Simulation summary

AgYS2 (R-3m), on the lattice of KYS2
functional: DFT-HSE06
calculated min. direct gap: 2.708 eV

Hf<sub>2</sub>SnSiO<sub>8</sub> (I-4m2)
functional: DFT-PBE
enthalpy of formation: -2.68 eV per atom

TiBiSc2O6 (R32), at 6 GPa
functional: DFT-PBE
net magnetic moment μ: 0.08 μ_B/atom

SnWO<sub>5</sub> (tin tungsten oxide) (Amm2)
functional: MACE-MPA-0 (machine-learned potential)
lowest zone-center optical phonon frequency (negative if imaginary): -60.70 1/cm

AuBiZr<sub>2</sub>O<sub>6</sub> (gold bismuth zirconium oxide) (P4/mmm)
functional: MACE-MPA-0 (machine-learned potential)
cell volume per atom: 14.3 A^3/atom

Ca<sub>2</sub>MgZnN<sub>2</sub>I<sub>2</sub> (Cmm2)
functional: PET-OMat-S (machine-learned potential)
remark: without LO-TO splitting
highest phonon wavenumber at q = 0 (without LO–TO splitting): 544 1/cm

InGaAl₂N₄ (P4̄2m), under +6.75% shear between [110] and [001]
functional: PBE+D3(BJ)
m<sub>e</sub>*: 0.20 m_e

GaSe (P-6m2)
functional: PBE+D3
m<sub>e</sub>*: 0.10 m_e
observed: GaSe (phase not stated): electron mass 0.17 m_e (in the basal plane, direct-gap conduction band minimum)

EuSnN<sub>2</sub> (europium tin nitride) (P3m1)
functional: DFT-PBE
calculated band gap E<sub>g</sub>: 0.00 eV

NbTaCSi (R3m), at 10 GPa
functional: DFT-PBEsol
cell volume per atom: 13.3 A^3/atom

InGaO<sub>3</sub> (indium gallium oxide) (R32)
functional: DFT-PBEsol
unit-cell parameter a: 5.284 Å
length of lattice vector c: 13.91 Å
density: 6.886 g cm⁻³
avg. NN distance r<sub>NN</sub>: 2.031 Å

delta-niobium(III) nitride
functional: revPBE
calculated band gap E<sub>g</sub>: 0.00 eV
observed: band gap 0 eV (δ, cubic, a metal, no gap)

Sn2SiGeO8 (Pmmm)
functional: DFT-PBEsol
hole conductivity effective mass (directional harmonic mean): 1.685 m_e

indium digermanate (Fd-3m)
functional: DFT-PBEsol
hole conductivity effective mass (directional harmonic mean): 1.832 m_e

Lu<sub>2</sub>Sc<sub>2</sub>InGa<sub>2</sub>N<sub>7</sub> (Imm2)
functional: DFT-r2SCAN
remark: doubtful
m<sub>e</sub>*: 0.38 m_e

SnPtS<sub>2</sub>Te<sub>2</sub> (Cm)
functional: PET-MAD-S 1.6 (machine-learned potential)
enthalpy of formation: -0.35 eV per atom

B2 VRu (Pm-3m)
functional: vdW-DF-cx
elastic stiffness constant C<sub>44</sub>: 107.0 GPa
Poisson's ratio (Voigt–Reuss–Hill average): 0.369
v<sub>L</sub> (polycrystal): 6.266 km s⁻¹
speed of sound (shear waves, polycrystal): 2.857 km s⁻¹
θ<sub>D</sub> from elastic constants: 404.8 K

aluminium monoselenide (C2/m)
functional: rev-vdW-DF2
m<sub>e</sub>*: 0.42 m_e

LiSi2 (P-3m1)
functional: DFT-PBE
enthalpy of formation: 0.06 eV per atom

YSc4N5 (R-3m), +1.6% biaxial strain in the (10-10) plane
functional: DFT-PBEsol
unit-cell parameter a: 3.209 Å
length of lattice vector c: 40.01 Å
density: 4.675 g cm⁻³
avg. NN distance r<sub>NN</sub>: 2.261 Å
shortest Y–neighbor distance in the first coordination shell: 2.362 Å
d<sub>max</sub> from Y to its first coordination shell: 2.378 Å

cubic tin(IV) oxide (Pa-3)
functional: PET-MAD-S 1.6+D3(BJ) (machine-learned potential)
compression modulus: 230 GPa
observed: bulk modulus 246 GPa (powder, multi-anvil X-ray diffraction)

Y<sub>2</sub>GeSiO<sub>7</sub> (Cm), +1.5% (010) biaxial strain, out-of-plane dimension fixed
functional: HSE06@PBE
calculated min. direct gap: 6.015 eV

KLaRu<sub>2</sub>S<sub>6</sub> (potassium lanthanum ruthenium sulfide) (P4/mmm)
functional: MACE-MPA-0 (machine-learned potential)
G<sub>H</sub>: 12.71 GPa
Young's modulus E in the Hill approximation: 36.31 GPa
elastic stiffness constant C<sub>11</sub>: 96.23 GPa
elastic stiffness constant C<sub>12</sub>: 68.16 GPa
elastic stiffness constant C<sub>13</sub>: 70.50 GPa
elastic stiffness constant C<sub>33</sub>: 174.5 GPa

Li2TaNbO6 (R3), +0.8% uniaxial strain along [0001]
functional: DFT-PBE
mean lateral strain ε<sub>lat</sub>: -0.207 %